DFT results

Formula & Space group & Functional & Remark & Result & experiment \\
\hline
tetragonal BaCa(OCN)$_4$ & I$\bar{4}$, No. 82 & r2SCAN meta-GGA & - & magnetic moment 0.00 μB/atom & - \\
trigonal Ti$_3$Sn$_2$C$_2$ & P$\bar{3}$m1, No. 164 & DFT (PBE) & - & E$_f$ -0.63 eV/atom & - \\
hexagonal YNb$_6$Sn$_6$ & P6/mmm, No. 191 & r2SCAN meta-GGA & - & magnetic moment 0.00 μB/atom & - \\
rhombohedral Ni$_6$Co$_3$S$_8$ & R$\bar{3}$m, No. 166 & DFT (PBE) & - & E$_f$ -0.42 eV/atom & - \\
tetragonal ThHfAs & I4/mmm, No. 139 & r2SCAN meta-GGA & - & average volume per atom 23.6 Å3/atom & - \\
TiN gate on 2.4-nm-thick HfO$_2$ and 0.5-nm-thick SiO$_2$ with 3 oxygen-plane and 4 contact-plane vacancies, a capping plane containing 1 Al and 2 Zr, and a second plane containing 3 O & - & drift-diffusion with the PBEsol/HSE06 barrier & - & V$_{GS}$(th) -0.325 V; 2D carrier density in the channel 18.0 10¹²/cm² & - \\
trigonal Cs$_3$YAs$_2$O$_6$ & P$\bar{3}$m1, No. 164 & r2SCAN meta-GGA & - & stabilisation energy of the self-trapped hole relative to the delocalised hole 0.65 eV; self-trapped hole (STH) level above E$_v$ 1.85 eV & - \\
Al2O3: α-Al2O3 with 1 Hf and 1 Mg added, and 3 Al removed, in charge state −1, structure 12ade1 & - & our DFT code (PBEsol) & - & ΔE vs. initial structure 0.99 eV & - \\
trigonal Th$_3$CN$_2$ (01$\bar{1}$2) surface & P$\bar{3}$m1, No. 164 & r2SCAN meta-GGA & - & electron work function 2.14 eV & - \\
neutral charge state of VV in 3C-SiC under an applied strain of (+2, +2, −1)% & - & VASP (PBE, k-mesh) & - & ZPL energy 0.7953 eV; Huang–Rhys vibronic coupling parameter S 0.912; Stark difference dipole along z -0.789 D & - \\
hexagonal Th$_7$Co$_3$ & P6$_3$mc, No. 186 & r2SCAN+rVV10 & - & E$_f$ -0.14 eV/atom & - \\
rock-salt SrS & - & r2SCAN meta-GGA & - & magnetic moment 0.00 μB/atom & - \\
tetragonal AgZn$_2$InTe$_4$ & I$\bar{4}$2m, No. 121 & r2SCAN meta-GGA & - & mass per unit volume 5.74 g/cm^3; signed distance to the hull of all other phases (positive above) 11 meV/atom; cohesive energy per atom 2.62 eV/atom & - \\
tetragonal HfIrPd$_2$ & P4/mmm, No. 123 & r2SCAN meta-GGA & - & mass per unit volume 15.52 g/cm^3; signed distance to the hull of all other phases (positive above) 81 meV/atom; cohesive energy per atom 6.21 eV/atom; D(E$_F$) 0.72 per eV per atom & - \\
hexagonal LaZn$_3$P$_3$ & P6$_3$/mmc, No. 194 & r2SCAN+rVV10 & - & magnetic moment 0.00 μB/atom & - \\
rhombohedral Th$_2$CN & R$\bar{3}$m, No. 166 & DFT (PBE) & - & mass per unit volume 11.06 g/cm^3; signed distance to the hull of all other phases (positive above) -17 meV/atom; cohesive energy per atom 7.36 eV/atom; D(E$_F$) 0.34 per eV per atom & - \\
Zn2Ga2S5 & P-4 & r2SCAN+rVV10 & - & magnetic moment 0.00 μB/atom & - \\
Ca2Ir2I & P-6m2 & r2SCAN meta-GGA & the magnetic order is undecided & largest local moment 0.56 μ_B; J$_s$ 0.10 T; magnitude of the spin polarisation of the Fermi-level density of states 28 %; ferromagnetic stabilization energy relative to the lowest competing magnetic order 0.9 meV per magnetic atom & - \\
cubic Y$_2$NiRu (110) surface & Fm$\bar{3}$m, No. 225 & r2SCAN meta-GGA & - & surface energy 1.50 J/m2 & - \\
ThTcRuP2 & P4/nmm & r2SCAN meta-GGA & - & mass per unit volume 9.72 g/cm^3; signed distance to the hull of all other phases (positive above) 45 meV/atom; cohesive energy per atom 6.07 eV/atom; D(E$_F$) 0.56 per eV per atom & - \\
F|Si3|CN at +2% strain with 20×10¹² electrons per cm² & - & our DFT code (LDA, rigid bands) & - & Stark contribution to the band-gap shift 12 meV; gate voltage 0.283 V; gate-stack CET 1.83 nm & - \\
orthorhombic PrRuSn & Pnma, No. 62 & r2SCAN meta-GGA & 4f moments left out & magnetic moment 0.00 μB/atom & - \\
tetragonal Ba$_2$CuO$_2$I & I4/mmm, No. 139 & r2SCAN+rVV10 & - & average volume per atom 23.4 Å3/atom & Ba2CuO2I (P21/m): volume 28.10 Å³/atom (diffraction) \\
trigonal Ba$_4$Al$_5$ & P$\bar{3}$m1, No. 164 & r2SCAN meta-GGA & - & average volume per atom 31.9 Å3/atom & - \\